Simulation summary

Pt2SnSb3 (Pm)
functional: r²SCAN
formation energy from the elements: -0.51 eV/atom

Co4ZnGa3 (P4/mmm)
functional: DFT-LDA
remark: doubtful: it includes the strain energy of another functional's geometry
formation energy from the elements: -0.26 eV/atom

CuAlSeS (Cc)
functional: PET-OMat-S (machine-learned potential)
formation energy from the elements: -0.72 eV/atom

Te2Se (R3m), sheet, 1 layer
functional: DFT-LDA
formation energy from the elements: 0.11 eV/atom

Ti2NbRu3 (P4/mmm)
functional: r2SCAN+rVV10
formation energy from the elements: -0.64 eV/atom

Mg4Au3In (R-3m)
functional: HSE
formation energy from the elements: -0.46 eV/atom

In5Ga2N7 (I-4m2)
functional: DFT-LDA
remark: doubtful: it includes the strain energy of another functional's geometry
formation energy from the elements: -0.46 eV/atom

SrCuNiP2 (I-4m2)
functional: HSE
remark: doubtful: it includes the strain energy of another functional's geometry
formation energy from the elements: -0.71 eV/atom

ordered CdS0.75Se0.25 (Pmmm)
functional: r²SCAN
formation energy from the elements: -0.69 eV/atom

SrPt2Si (P6222)
functional: GGA-PBEsol
formation energy from the elements: -0.97 eV/atom

Ti4VBi2 (I4/mcm)
functional: HSE
remark: doubtful: it includes the strain energy of another functional's geometry
formation energy from the elements: -0.24 eV/atom

Ga6P2As3Sb (Pmm2)
functional: AM05
formation energy from the elements: -0.31 eV/atom

CoNiCuAl2 (P3m1)
functional: PET-OMat-S (machine-learned potential)
formation energy from the elements: -0.27 eV/atom

Sr3PbCu2O4F4 (Amm2)
functional: GGA-PBEsol
formation energy from the elements: -2.38 eV/atom

Sr2PdAg (P4/mmm)
functional: GGA-PBEsol
formation energy from the elements: -0.37 eV/atom

Cr2Pd5Pt (I4/mmm)
functional: DFT-LDA
remark: not the ground state
formation energy from the elements: -0.05 eV/atom

La8As5S3 (R-3m)
functional: r2SCAN+D3(BJ)-ATM
formation energy from the elements: -2.14 eV/atom

Sr2MnRh4Sb3 (P-4m2)
functional: GGA-PBEsol
remark: not the ground state
formation energy from the elements: -0.58 eV/atom

BaMnP2S8 (P-3)
functional: r2SCAN+rVV10
formation energy from the elements: -0.87 eV/atom

Mn8Co10NiPd (I4/mmm)
functional: GGA-PBEsol
formation energy from the elements: 0.08 eV/atom

VGe (P213)
functional: WC
remark: doubtful: it includes the strain energy of another functional's geometry
formation energy from the elements: -0.29 eV/atom

KSn2Se2S2 (P1)
functional: r²SCAN
formation energy from the elements: -0.74 eV/atom

ordered Sr0.5Ca0.5Mg3 (P4/mmm)
functional: LAK
remark: doubtful: it includes the strain energy of another functional's geometry
formation energy from the elements: -0.02 eV/atom

α-YC2
functional: MS0
remark: doubtful: it includes the strain energy of another functional's geometry
formation energy from the elements: -0.29 eV/atom
measured: formation enthalpy = -90.9 kJ/mol, or -0.314 eV per atom (give or take 0.059, at 298 K, by Knudsen effusion mass spectrometry)

Nb4Ru5Co (C2/m)
functional: HSE
remark: doubtful: it includes the strain energy of another functional's geometry
formation energy from the elements: -0.30 eV/atom

Co2Al5 (P63/mmc)
functional: HSE
formation energy from the elements: -0.35 eV/atom
measured: formation enthalpy = -294 kJ/mol, or -0.435 eV/atom (ε)

RbCdIrCl6 (P312)
functional: r2SCAN+rVV10
formation energy from the elements: -1.33 eV/atom

AuCu (I41/amd)
functional: r2SCAN+D3(BJ)-ATM
formation energy from the elements: -0.02 eV/atom
measured: AuCu (P4/mmm): formation enthalpy = -18 kJ/mol (320 K)

SrPd4In (F-43m)
functional: GGA-PBEsol
formation energy from the elements: -0.50 eV/atom

TaMo2WSe8 (Pmm2)
functional: rev-vdW-DF2
formation energy from the elements: -0.68 eV/atom

ordered Mg0.5Hg0.5Se0.25Te0.75 (Pm)
functional: BLYP+D3
formation energy from the elements: -0.63 eV/atom

Zr5C4N (Immm)
functional: PET-OMat-S (machine-learned potential)
formation energy from the elements: -1.13 eV/atom